Within r2SCAN, hafnium-doped wurtzite AlN (6.25% of the cation sites) with 2.08% compensating cation vacancies ((0001)-oriented film at +3% biaxial strain, single Al44Hf3N48 special quasirandom structure) (remark: not checked against measurements) is found to have an a-axis lattice parameter of 3.236 Å and a unit-cell parameter c of 4.893 Å. Within LDA, layered hexagonal AlN doped with 50 cat% Er, held flat (zero external stress, random alloy modelled by one Al24Er24N48 SQS) (remark: not checked against measurements) is found to have an a-axis lattice parameter of 3.594 Å and a unit-cell parameter c of 4.574 Å. Within r2SCAN, rock salt Al0.75Sc0.25N with Ga on 8.33% of the cation sites (stress-free, one quasi-random Al32Sc12Ga4N48 cell) is found to have an a-axis lattice parameter of 4.189 Å. polar o-Hf0.5Zr0.5O2 with 3.12% of the cations replaced by Sr and 1.56% of the O sites left vacant as compensation ((001)-oriented film at +2% biaxial strain, single Zr16Hf15SrO63 special quasirandom structure) was studied in r2SCAN (remark: not checked against measurements), where its a-axis lattice parameter equals 5.383 Å, its b-axis lattice parameter equals 5.158 Å and its unit-cell parameter c equals 5.047 Å. rock-salt ZnO doped with 25 at.% Mg (cation basis) (zero external stress, random alloy modelled by one Zn36Mg12O48 SQS) was studied in r2SCAN (remark: not checked against measurements), where its a-axis lattice parameter equals 4.252 Å. Within r2SCAN+rVV10, wurtzite AlN with 8.33% Sc on the cation sublattice ((0001)-oriented film at +1% biaxial strain, single Al44Sc4N48 special quasirandom structure) (remark: not checked against measurements) is found to have an a-axis lattice parameter of 3.173 Å and a unit-cell parameter c of 4.950 Å. In experiments on InP (F-43m), a = 5.869 Å (zincblende, table headed low temperature). Within PBEsol, indium monophosphide (F-43m) is found to have an a-axis length of 5.879 Å. layered hexagonal Al0.75Sc0.25N doped with 16.7 cat% La, held flat (in-plane lattice fixed to that of wurtzite (0001) at -2% biaxial strain, one Al28Sc12La8N48 special quasirandom structure) was studied in r2SCAN+rVV10 (remark: not checked against measurements), where its a-axis lattice parameter equals 3.296 Å and its unit-cell parameter c equals 5.418 Å. Within HSE06, polar orthorhombic (Pca21) Hf0.5Zr0.5O2 with C on 3.12% of the cation sites (stress-free, one quasi-random Zr16Hf15CO64 cell) (remark: not checked against measurements) is found to have an a-axis lattice parameter of 5.257 Å, a b-axis lattice parameter of 5.053 Å and a unit-cell parameter c of 5.075 Å. Within r2SCAN+rVV10, polar orthorhombic (Pca21) HfO2 with uncompensated vacancies on 1.56% of the O sites (stress-free, Hf32O63 cell) (remark: not checked against measurements) is found to have an a-axis lattice parameter of 5.230 Å, a b-axis lattice parameter of 5.017 Å and a unit-cell parameter c of 5.035 Å. perovskite-phase BaTiO3 ((001) epilayer with -2% biaxial strain, sp. gr. P4mm, pseudocubic a ≤ b) was studied in r2SCAN+rVV10 (remark: not checked against measurements), where its cell length a equals 3.926 Å, its unit cell parameter b equals 3.926 Å, its c-axis length equals 4.131 Å, its Vf.u. equals 63.66 Å^3 and its average cation–anion–cation bond angle between linked octahedra equals 173.3 degrees. Pca21-phase ZrO2 doped with 3.12% La and 3.12% Gd (cation-site basis) and containing 1.56% compensating O vacancies (O-site basis) (zero external stress, random alloy modelled by one Zr30LaGdO63 SQS) was studied in r2SCAN (remark: not checked against measurements), where its a-axis lattice parameter equals 5.306 Å, its b-axis lattice parameter equals 5.091 Å and its unit-cell parameter c equals 5.133 Å. Experiment gives LiCu2Sn (P63/mmc) a = 4.302, c = 7.618 Å (single crystal, 290 K, single-crystal X-ray diffraction). Within r2SCAN, LiCu2Sn (P63/mmc) is found to have an a-axis length of 4.281 Å and a c-axis length of 7.556 Å. cubic zinc-blende GaN with 8.33% of the cations substituted by Zn and 8.33% by Si (zero external stress, random alloy modelled by one Ga40Zn4Si4N48 SQS) was studied in LDA (remark: not checked against measurements), where its a-axis lattice parameter equals 4.435 Å. Within HSE06, wurtzite AlN with Yb on 16.7% of the cation sites (stress-free, one quasi-random Al40Yb8N48 cell) (remark: not checked against measurements) is found to have an a-axis lattice parameter of 3.217 Å and a unit-cell parameter c of 5.051 Å. Within r2SCAN, polar orthorhombic (Pca21) HfO2 with Ba on 3.12% of the cation sites and compensating vacancies on 1.56% of the O sites (stress-free, one quasi-random Hf31BaO63 cell) (remark: not checked against measurements) is found to have an a-axis lattice parameter of 5.269 Å, a b-axis lattice parameter of 5.033 Å and a unit-cell parameter c of 5.088 Å. Within LDA, layered hexagonal (held flat) AlN with La on 16.7% of the cation sites (clamped to the wurtzite phase's (0001) plane at -2% biaxial strain, one quasi-random Al40La8N48 cell) (remark: not checked against measurements) is found to have an a-axis lattice parameter of 3.160 Å and a unit-cell parameter c of 5.432 Å. Within PBEsol, layered hexagonal Ga0.75Sc0.25N kept flat, O substituting on 12.5% of the anion sites, with vacancies on 4.17% of the cation sites compensating (zero external stress, random alloy modelled by one Ga34Sc12N42O6 SQS) (remark: not checked against measurements) is found to have an a-axis lattice parameter of 3.431 Å and a unit-cell parameter c of 4.519 Å. In the lab, SrNi2P4 (Fddd) shows a = 5.193, b = 9.56, c = 18.958 Å (90 K, on the paper's own axes). Within r2SCAN, strontium nickel phosphide (SrNi2P4) (Fddd) (c > b > a) is found to have an a-axis length of 5.190 Å, a unit-cell parameter b of 9.530 Å and a c-axis length of 18.883 Å. wurtzite Al0.67Sc0.33N with 16.7% Y on the cation sublattice (zero external stress, random alloy modelled by one Al24Sc16Y8N48 SQS) was studied in LDA (remark: not checked against measurements), where its a-axis lattice parameter equals 3.392 Å and its unit-cell parameter c equals 4.885 Å. wurtzite-type AlN with zinc substituted on 16.7% and titanium on 16.7% of the cation sites ((0001)-oriented film at 0% biaxial strain, single Al32Zn8Ti8N48 special quasirandom structure) was studied in PBEsol (remark: not checked against measurements), where its a-axis lattice parameter equals 3.168 Å and its unit-cell parameter c equals 5.029 Å. Within LDA, perovskite-phase SrHfO3 with 2 interstitial hydrogen and 1 strontium vacancy for every 8 formula units (lowest-energy ordering sampled, stress-free Pm structure, pseudocubic axes labeled so that a ≤ b ≤ c) (remark: not checked against measurements) is found to have a cell length a of 4.003 Å, a unit cell parameter b of 4.049 Å, a c-axis length of 4.056 Å, a Vf.u. of 65.73 Å^3, an average cation–anion–cation bond angle between linked octahedra of 155.0 degrees and a maximum lattice angle deviation from 90° of 0.3 degrees. rocksalt MgO with 4 Mg replaced by Be in a supercell of 16 formula units ((111) layer, ε_biaxial = -1%, one quasi-random configuration, SG P1, pseudocubic setting with a ≤ b ≤ c) was studied in LDA (remark: not checked against measurements; for one orientation of the dopants), where its cell length a equals 4.089 Å, its unit cell parameter b equals 4.090 Å, its c-axis length equals 4.122 Å, its Vf.u. equals 17.22 Å^3 and its maximum lattice angle deviation from 90° equals 1.8 degrees. Within LDA, wurtzite GaN with 4.17% B on the cation sublattice ((0001)-oriented film at +3% biaxial strain, single Ga46B2N48 special quasirandom structure) (remark: not checked against measurements) is found to have an a-axis lattice parameter of 3.220 Å and a unit-cell parameter c of 5.026 Å. perovskite SrTiO3 ((111) film at -0.5% biaxial strain, space group P-1, pseudocubic axes a ≤ b ≤ c) was studied in LDA (remark: not checked against measurements), where its cell length a equals 3.839 Å, its unit cell parameter b equals 3.840 Å, its c-axis length equals 3.860 Å, its Vf.u. equals 56.89 Å^3, its average cation–anion–cation bond angle between linked octahedra equals 170.4 degrees and its maximum lattice angle deviation from 90° equals 0.5 degrees. Within r2SCAN+rVV10, anatase TiO2 with 1 Mg for Ti and 2 interstitial H in 16 formula units (lowest arrangement found, stress-free, space group P1, the ideal anatase cell's axes a ≤ b) (remark: not checked against measurements) is found to have a cell length a of 3.775 Å, a unit cell parameter b of 3.779 Å, a c-axis length of 9.568 Å, a Vf.u. of 34.12 Å^3 and a maximum lattice angle deviation from 90° of 0.2 degrees. layered hexagonal GaN doped with 8.33 cat% Sc, held flat (in-plane lattice fixed to that of wurtzite (0001) at -2% biaxial strain, one Ga44Sc4N48 special quasirandom structure) was studied in LDA (remark: not checked against measurements), where its a-axis lattice parameter equals 3.116 Å and its unit-cell parameter c equals 5.456 Å. wurtzite Al0.83Sc0.17N with 2.08% La on the cation sublattice (zero external stress, random alloy modelled by one Al39Sc8LaN48 SQS) was studied in LDA (remark: not checked against measurements), where its a-axis lattice parameter equals 3.176 Å and its unit-cell parameter c equals 4.993 Å. Within r2SCAN+rVV10, wurtzite-type GaN with zinc substituted on 12.5% and tin on 12.5% of the cation sites (zero external stress, random alloy modelled by one Ga36Zn6Sn6N48 SQS) (remark: not checked against measurements) is found to have an a-axis lattice parameter of 3.228 Å and a unit-cell parameter c of 5.244 Å. Pca2_1 Hf0.5Zr0.5O2:Y with 6.25% Y on the cation sublattice and 1.56% compensating plus 1.56% uncompensated V_O on the O sublattice (zero external stress, random alloy modelled by one Hf15Zr15Y2O62 SQS) was studied in HSE06 (remark: not checked against measurements), where its a-axis lattice parameter equals 5.269 Å, its b-axis lattice parameter equals 5.062 Å and its unit-cell parameter c equals 5.093 Å. CaTiO3 (perovskite, 8 f.u.) with 1 Mg-for-Ti and 2 Ta-for-Ti substitutions (most stable configuration found, fully relaxed, P1 symmetry, pseudocubic a ≤ b ≤ c) was studied in PBEsol (remark: not checked against measurements), where its cell length a equals 3.827 Å, its unit cell parameter b equals 3.841 Å, its c-axis length equals 3.856 Å, its Vf.u. equals 56.65 Å^3, its average cation–anion–cation bond angle between linked octahedra equals 151.9 degrees and its maximum lattice angle deviation from 90° equals 1.5 degrees. Within r2SCAN+rVV10, rock-salt GaN doped with 33.3 at.% Er (cation basis) (zero external stress, random alloy modelled by one Ga32Er16N48 SQS) (remark: not checked against measurements) is found to have an a-axis lattice parameter of 4.517 Å.